Simulation summary

A selenium dopant on a tellurium site in BiBrCa4Te2 (I4/mmm) (1-in-10 replacement) was studied in DFT (PBEsol), where its calculated largest energy gap near the Fermi level equals 0.941 eV and its calculated electronic gap between occupied and empty levels equals 0.941 eV.
Within HSE06 hybrid DFT, a selenium dopant on a sulfur site (site 1 of 2) in Al2Cu2S3Te (C2) (1-in-12 replacement) is found to have a calculated largest energy gap near the Fermi level of 2.396 eV and a calculated electronic gap between occupied and empty levels of 2.396 eV.
Within r2SCAN+D3(BJ), a zinc dopant on an indium site in InKO2 (R-3m) (1-in-7 replacement) is found to have a calculated largest energy gap near the Fermi level of 2.737 eV and a calculated electronic gap between occupied and empty levels of 0.000 eV.
AsGa4P3 (Cmc2_1) was studied in r2SCAN meta-GGA, where its calculated largest energy gap near the Fermi level equals 1.508 eV and its calculated electronic gap between occupied and empty levels equals 1.508 eV. Experimentally, GaP0.75As0.25 (alloy, F-43m) has a band gap of 2.12 eV (300 K, indirect, single-crystal epitaxial film, optical measurement).
Within HISS, neutral antisite indium on the gallium sublattice (site 1 of 2) in GaInN2 (Amm2) (simulation box of 32 atoms) is found to have a calculated largest energy gap near the Fermi level of 2.132 eV and a calculated electronic gap between occupied and empty levels of 2.132 eV. Measurements on In0.5Ga0.5N (alloy, wurtzite, P63mc) find a band gap of 1.75 eV (film, 295 K, optical absorption).
Within HSE06 hybrid DFT, a neutral magnesium monovacancy (site 3 of 4) in CdMg4Te5 (Cm) (simulation box of 30 atoms) (remark: doubtful: the moment doesn't fit the electron count, so bands are partly filled on this k-mesh) is found to have a calculated largest energy gap near the Fermi level of 2.140 eV, a calculated electronic gap between occupied and empty levels of 0.000 eV, a net spin magnetization integrated over the cell of 1 μB and a largest atomic spin magnetic moment of 0.367 μB.
Within DFT (PBEsol), neutral antisite gallium on the aluminum sublattice (site 4 of 4) in Al4AsGa4Sb7 (P1) (simulation box of 32 atoms) is found to have a calculated largest energy gap near the Fermi level of 0.264 eV and a calculated electronic gap between occupied and empty levels of 0.264 eV.
A tellurium dopant on a sulfur site (site 5 of 9) in Nb2S9 (P-1) (2.78% Te-doped) was studied in RS-DDH, where its calculated largest energy gap near the Fermi level equals 1.881 eV and its calculated electronic gap between occupied and empty levels equals 1.881 eV.
A rubidium dopant on a cesium site in Cs2F4Hg (I4/mmm) (10% Rb-doped) was studied in DD-r2SCANH, where its calculated largest energy gap near the Fermi level equals 6.038 eV and its calculated electronic gap between occupied and empty levels equals 6.038 eV.
Within mTASK, a neutral P vacancy (site 1 of 3) in Al7P3As3Sb (Imm2) (28-atom cell) is found to have a calculated largest energy gap near the Fermi level of 0.307 eV and a calculated electronic gap between occupied and empty levels of 0.000 eV.
Within HSE06 hybrid DFT, C4Mg7Pd (Immm) (two dopants in close proximity) is found to have a calculated largest energy gap near the Fermi level of 0.339 eV and a calculated electronic gap between occupied and empty levels of 0.000 eV.
Within r2SCAN meta-GGA, Hg2Zn6S5Se3 (R3m) is found to have a calculated largest energy gap near the Fermi level of 0.244 eV and a calculated electronic gap between occupied and empty levels of 0.244 eV.